First-principles data

We ran r2SCAN on MnSb2Ti (space group P-3m1) (120° spiral spin structure) (remark: doubtful) and found that its energy difference ΔE with respect to the FM-initialised solution is 117.5 meV per Mn atom. When Al2C4Ti3W3 (space group P3m1) (uniaxial [0001] strain of +1.6%) is calculated with LDA, the cell volume per atom is 11.9 Å³ per atom. When Ga2Mg3O6 (space group R3m) is calculated with PBEsol, the εs is 11.5. We ran MS1 on C2CdSiTi4 (space group P-6m2) (fixed Ti4InSiC2 cell) and found that its electronic DOS in a window of about ±0.2 eV centered on the Fermi energy is 0.400 states/eV per atom. When ordered Zr0.5Ti0.5O2 (space group P2_1) (under +2.25% shear between [010] and [001]) is calculated with PBEsol, the E_strain is 1.386 meV per atom and the stress in shear is 1.933 GPa. When CoHfIrZr (space group F-43m) is calculated with r2SCAN (remark: not the ground state), the cell volume per atom is 17.1 Å³ per atom. We ran PET-OMAD-S (machine-learned potential) on Ag4Ge (space group P4/nbm) and found that its compression modulus is 97 GPa. We ran PBEsol on delafossite AgAlO2 (space group R-3m) (uniaxial [11-20] strain of -1.5%) and found that its cell volume per atom is 10.8 Å³ per atom. In experiments on unstrained AgAlO2 (P63/mmc), the volume is 11.09 Å³/atom (diffraction). We ran HSE06 on LuScSi2 (space group Amm2) and found that its S-wave velocity of the polycrystalline material is 3.545 km/s and its Debye temperature from elastic constants is 436.6 K. We ran PBEsol on GaRu2U2 (space group P4/mbm) and found that its electronic DOS in a window of about ±0.2 eV centered on the Fermi energy is 1.607 states/eV per atom, its Hill shear modulus is 42.50 GPa, its Young's modulus E in the Hill approximation is 117.9 GPa, its elastic tensor component C11 is 209.4 GPa, its elastic tensor component C12 is 146.4 GPa and its elastic tensor component C13 is 154.2 GPa. We ran MACE-MPA-0 (machine-learned potential) on BeCdHgTe3 (space group P3m1) and found that its enthalpy of formation is -0.25 eV per atom. When Ba2CaOP2Sr (space group Cmcm) is calculated with HSE06, the enthalpy of formation is -1.72 eV per atom.